Computed values

Crystal & Space group & Case & Functional & Remark & Result & measured \\
\hline
monoclinic ordered Ba2SiSe3.5S0.5 & Pm, monoclinic & - & DFT-r2SCAN & - & crystal density 4.654 g/cm3; mean nearest-neighbour (NN) spacing 2.527 Å; length of lattice vector a 6.881 Å; lattice constant b 7.082 Å; c lattice constant 9.209 Å; conventional unit cell angle β 108.8 deg & - \\
ScZr2MgN & P4/mmm & - & DFT-r2SCAN & - & crystal density 4.816 g/cm3; mean nearest-neighbour (NN) spacing 2.437 Å; length of lattice vector a 4.521 Å; c lattice constant 4.482 Å; ⟨d⟩ from the Mg site to its 12 NNs 3.188 Å & - \\
rhombohedral HfNCl & R-3m, rhombohedral & - & DFT-HSE06 & - & crystal density 6.684 g/cm3; mean nearest-neighbour (NN) spacing 2.323 Å; length of lattice vector a 3.579 Å; c lattice constant 30.63 Å; ⟨d⟩ from the Cl site to its 10 NNs 3.171 Å & a = 3.577, c = 27.711 Å (single crystal, single-crystal X-ray diffraction) \\
hexagonal Cd2LaZn3 & P6/mmm, hexagonal & - & DFT-r2SCAN & - & crystal density 7.561 g/cm3; mean nearest-neighbour (NN) spacing 2.846 Å; length of lattice vector a 5.636 Å; c lattice constant 4.470 Å; ⟨d⟩ from the Cd site to its 6 NNs 2.764 Å & - \\
monoclinic B4NP2As & Pm, monoclinic & - & DFT-r2SCAN & - & crystal density 3.796 g/cm3; mean nearest-neighbour (NN) spacing 1.796 Å; length of lattice vector a 5.109 Å; lattice constant b 3.096 Å; c lattice constant 5.370 Å; conventional unit cell angle β 90.10 deg & - \\
Au2AgCoIn2 & C2 & - & DFT-PBEsol & not the ground state & crystal density 12.31 g/cm3; mean nearest-neighbour (NN) spacing 2.656 Å; lattice constant b 5.245 Å; c lattice constant 5.436 Å; conventional unit cell angle β 124.6 deg; ⟨d⟩ from the Co site to its 12 NNs 2.915 Å & - \\
tetragonal ZnAlBO4 & I-4, tetragonal & - & DFT-r2SCAN & - & crystal density 3.924 g/cm3; mean nearest-neighbour (NN) spacing 1.589 Å; length of lattice vector a 4.498 Å; c lattice constant 6.993 Å; avg. 1NN shell distance (O site) 1.474 Å & - \\
fcc Ag & - & -0.75% biaxial strain in the (110) plane & DFT-r2SCAN & - & crystal density 10.44 g/cm3; mean nearest-neighbour (NN) spacing 2.881 Å; shortest center-to-vertex distance in the Ag coordination polyhedron 2.881 Å; first-shell Ag bond distance (max.) 2.925 Å; relative change in the (110) interplanar spacing 0.766 % & unstrained Ag (Fm-3m): density = 10.5 g/cm³ (pure) \\
rhombohedral Ti3Cd2 & R-3m, rhombohedral & - & DFT-r2SCAN & - & crystal density 6.594 g/cm3; mean nearest-neighbour (NN) spacing 2.858 Å; length of lattice vector a 4.692 Å; c lattice constant 14.60 Å; ⟨d⟩ from the Cd site to its 14 NNs 3.083 Å & - \\
ullmannite-type IrSbSe & - & - & DFT-r2SCAN & - & crystal density 10.79 g/cm3; mean nearest-neighbour (NN) spacing 2.582 Å; length of lattice vector a 6.230 Å; ⟨d⟩ from the Se site to its 4 NNs 2.586 Å & density = 11.04 g/cm³ (pyrite type, 298 K, ordered, X-ray density), a = 6.184 Å (pyrite type, 298 K, ordered) \\
monoclinic CdC2N2Se2 & C2/c, monoclinic & - & DFT-r2SCAN & - & crystal density 3.651 g/cm3; mean nearest-neighbour (NN) spacing 1.514 Å; length of lattice vector a 13.95 Å; lattice constant b 5.638 Å; c lattice constant 7.501 Å; conventional unit cell angle β 96.28 deg & - \\
monoclinic RbVOBr2Cl2 & C2, monoclinic & - & DFT-PBEsol & - & crystal density 3.300 g/cm3; mean nearest-neighbour (NN) spacing 2.267 Å; c lattice constant 7.068 Å; conventional unit cell angle β 104.9 deg; nearest-neighbor distance averaged over Br atoms 2.412 Å; nearest-neighbor distance averaged over Cl atoms 2.274 Å & - \\